1. AlB7As8 (Pmm2): PET-MAD-S 1.6+D3(BJ) (machine-learned potential) atomic volume 19 A^3/atom
2. ThCr2Si2-type LaCo2P2 (#139), collinear AFM, moments changing sign from one (001) plane to the next: AM05 atomic volume 15 A^3/atom
3. awaruite (Ni3Fe): CHGNet 0.3.0 (machine-learned potential) arithmetic mean of the Voigt and Reuss shear moduli 39.93 GPa, VRH Young's modulus 107.7 GPa, elastic modulus C11 147.7 GPa, elastic modulus C12 104.1 GPa, elastic modulus C44 59.76 GPa, Poisson's ratio from the Hill-averaged bulk and shear moduli 0.349 [experimental value: C11 = 250.8 GPa (rectangular parallelepiped resonance), C12 = 148 GPa (298 K), C44 = 123 GPa (rectangular parallelepiped resonance)]
4. ordered Ge0.25Si0.75O2 (#5): rigid-ion Morse (force field) arithmetic mean of the Voigt and Reuss shear moduli 31.94 GPa, VRH Young's modulus 43.57 GPa, Poisson's ratio from the Hill-averaged bulk and shear moduli -0.318, isotropic aggregate V_P 4.349 km/s, S-wave velocity of the polycrystalline material 3.426 km/s, Debye temperature Θ_D from the average sound velocity 445.3 K
5. D023 zirconium trialuminide, ε_biax = +2% in the (001) plane, all other strains zero: EAM (force field) E(ε) − E(0) 5.685 meV per atom, average in-plane stress (tensile positive) 2.321 GPa
6. Janus SnSSe: PBE+D3(BJ) calculated direct band gap 1.242 eV
7. PdNb2Se6, two-dimensional structure, using the PdNb2S6 cell parameters: DFT (r2SCAN) WF 5.2 eV
8. Nb2CSi (#59): DFT-PBE DOS near E_F (about ±0.2 eV) 0.588 states/eV per atom